evGW0 from r2SCAN run on cubic Sr₂AlAsO₆ (Fm-3m) finished: least direct gap by evGW0 = 4.58 eV
evGW0 from r2SCAN run on orthorhombic Ca₂(PO₄)I (Pbcm) finished: least direct gap by evGW0 = 7.03 eV
evGW0 from r2SCAN run on monoclinic Na₂Be₂O₃ (P2₁/c) finished: least direct gap by evGW0 = 8.19 eV
evGW0 from r2SCAN run on 2H-AuAlO2 (P63/mmc) finished: least direct gap by evGW0 = 2.87 eV
evGW0 from r2SCAN run on bridgmanite (MgSiO₃) finished: least direct gap by evGW0 = 9.94 eV [expt.: MgSiO3 (enstatite, Pbca): band gap = 8.8 eV (300 K, normal-incidence specular reflectance)]
evGW0 from PBE run on trigonal CaMg₂S₃ (P-3m1) finished: least direct gap by evGW0 = 5.35 eV
evGW0 from r2SCAN run on alpha-quartz SiO₂ (P3₂21) finished: least direct gap by evGW0 = 10.46 eV [expt.: SiO2 (P42/mnm): optical gap = 8.75 eV (single crystal, 290 K, optical absorption threshold)]
evGW0 from r2SCAN run on tetragonal ordered Sr₀.₂Ca₀.₈O (I4/m) finished: least direct gap by evGW0 = 6.70 eV